BLYP gives Ag2CrO2 in #164 a near-Fermi-level density of states (DOS, window half-width ≈ 0.2 eV) of 0.464 states/eV per atom, a DOS spin polarization near E_F of 87.13 % and a maximum spin magnetic moment on a single atom of 2.615 μB.

r2SCAN predicts that Ga2NAs in #156 (biaxially strained by +1% in the (11-20) plane) has a lowest optical-branch frequency at the BZ center (negative for an imaginary mode) of 53.77 cm-1.

PBEsol predicts that KLiMgSe2 in #119 (remark: without LO-TO splitting) has a highest phonon wavenumber at q = 0 (without LO–TO splitting) of 379 cm-1.

HSE06 predicts that FrRhF6 in #148 has a ΔE_f of -1.93 eV atom⁻¹.

PBEsol gives InGa5P6 in #156 a bulk modulus B_0 of 80 GPa.

DD-r2SCANH predicts that FrInO2 in #122 (uniaxially strained by +1% along [100]) has a computed lowest direct bandgap of 4.245 eV.

r2SCANh predicts that delafossite silver indium oxide (uniaxially strained by -1% along [11-20]) has a computed E_gap of 1.47 eV. In the lab, unstrained AgInO2 (α, delafossite, R-3m) shows a band gap of 1.9 eV.

r2SCAN gives MnAuNi in I4mm (remark: not the ground state) a near-Fermi-level density of states (DOS, window half-width ≈ 0.2 eV) of 0.487 states/eV per atom, a mean Fermi velocity ⟨v_F⟩ of 4.891 10⁵ m/s, a DOS spin polarization near E_F of -35.62 % and a maximum spin magnetic moment on a single atom of 3.902 μB.

PBEsol+SOC predicts that Cs2MoOF5 in #107 has a net magnetic moment μ of 0.11 μB per atom.

PBEsol predicts that Al2B2P3Sb in #160 has a bulk modulus B_0 of 99 GPa.

PET-OMat-S (machine-learned potential) gives CoRh3As4 in #6 a ΔE_f of -0.41 eV atom⁻¹.

MACE-MPA-0 (machine-learned potential) gives MnGa2Sn6 in P-62m (remark: not the ground state) a ΔE_f of 0.06 eV atom⁻¹.

r2SCAN-L predicts that NbRuCuAl in F-43m has a volume per atom of 14.5 A^3/atom.

PBEsol predicts that SnPb2SiO8 in #71 has a volume per atom of 12.0 A^3/atom.

HLE17 predicts that CsCl-type strontium monotelluride has a computed lowest direct bandgap of 1.272 eV. In experiments on SrTe (Fm-3m), the smallest direct gap is 3.6 eV (optical spectroscopy).

BEEF-vdW gives Sr2CoO3 in #71 a computed E_gap of 0.00 eV.

LDA predicts that BaRh2Sn in #166 (uniaxially strained by -0.75% along [0001]) has a computed E_gap of 0.00 eV.

PBEsol predicts that Ba2CdAl2O6 in #12 has a volume per atom of 15.4 A^3/atom.

TM gives FeTaF6 in #225 a near-Fermi-level density of states (DOS, window half-width ≈ 0.2 eV) of 0.607 states/eV per atom, a DOS spin polarization near E_F of -100 % and a maximum spin magnetic moment on a single atom of 3.472 μB.

PBEsol predicts that CaGaIn5 in #123 has a lowest optical-branch frequency at the BZ center (negative for an imaginary mode) of 46.39 cm-1.

r2SCAN+D3(BJ) predicts that Rb3ReO4 in I-42m (on the lattice of Cs3ReO4) has a lowest optical-branch frequency at the BZ center (negative for an imaginary mode) of 46.13 cm-1, an orientationally averaged electronic relative permittivity ε_r,∞ of 2.840, a polarization-averaged long-wavelength refractive index of 1.685 and a n_e − n_o of -0.040.

HSE06 gives TaZnAg in P4/nmm a computed E_gap of 0.00 eV.

optB86b-vdW predicts that SnGe5SiC in #6 has a computed E_gap of 0.00 eV.

PBEsol gives Ba2LaTaO6 in #148 (+2.4% (10-10) biaxial strain, out-of-plane dimension fixed) a computed lowest direct bandgap of 3.608 eV.